1. Ni<sub>9</sub>Al<sub>2</sub>Si (P4/mmm, #123): r2SCAN mean atomic volume 10.8 Å³ per atom
2. Se (Pm-3m, #221): MACE-MPA-0 (machine-learned potential) mean atomic volume 23.5 Å³ per atom [expt.: Se (P21/c): volume 29.25 Å³/atom (150 K, diffraction)]
3. Hf<sub>6</sub>CoGa<sub>2</sub> (P-62m, #189), pressure: 4 GPa: PBEsol mean atomic volume 18.0 Å³ per atom
4. C5N4 (R3c), at 3 GPa: r²SCAN+D3(BJ) mean atomic volume 11.9 Å³ per atom
5. Ge<sub>4</sub>Si<sub>7</sub>C (P3m1, #156): PBEsol mean atomic volume 19.2 Å³ per atom
6. InGaNSb (P3m1, #156), pressure: 6 GPa: MACE-MPA-0 (machine-learned potential) mean atomic volume 19.0 Å³ per atom
7. Sr<sub>2</sub>ZnPAs (Cmc2<sub>1</sub>, #36): r2SCAN mean atomic volume 26.3 Å³ per atom
8. SrCu (R-3m, #166), (0001) biaxial strain, ε = -0.75%: PBEsol mean atomic volume 29.3 Å³ per atom
9. WPt3 (Pm-3n): PET-OMat-S (machine-learned potential) mean atomic volume 16.0 Å³ per atom
10. CoMn (P3m1, #156), (10-10) biaxial strain, ε = -1.2%: CHGNet 0.3.0 (machine-learned potential) mean atomic volume 10.5 Å³ per atom
11. CePd2Al3In5 (Cm), +1.5% biaxial strain in the (100) plane: PET-OMat-S (machine-learned potential) mean atomic volume 22.0 Å³ per atom
12. CsH (Pm-3m, #221), (111) biaxial strain, ε = +1%: PBEsol mean atomic volume 26.3 Å³ per atom [expt.: unstrained CsH (Fm-3m): volume 32.40 Å³/atom (diffraction)]
13. HoIn<sub>2</sub>O<sub>4</sub>Cl (P4/mmm, #123): r2SCAN (remark: doubtful: the cell isn't fully relaxed) mean atomic volume 16.1 Å³ per atom
14. Ga<sub>3</sub>Al<sub>3</sub>As<sub>4</sub>Sb<sub>2</sub> (P3m1, #156): PBEsol mean atomic volume 24.9 Å³ per atom
15. La<sub>3</sub>Au<sub>2</sub>Pb<sub>4</sub> (C2/m, #12): r²SCAN+SOC mean atomic volume 29.6 Å³ per atom
16. ordered Ga<sub>0.25</sub>Al<sub>0.75</sub>P (Pmm2, #25), (100) biaxial strain, ε = -1.5%: GFN1-xTB (tight binding) mean atomic volume 21.2 Å³ per atom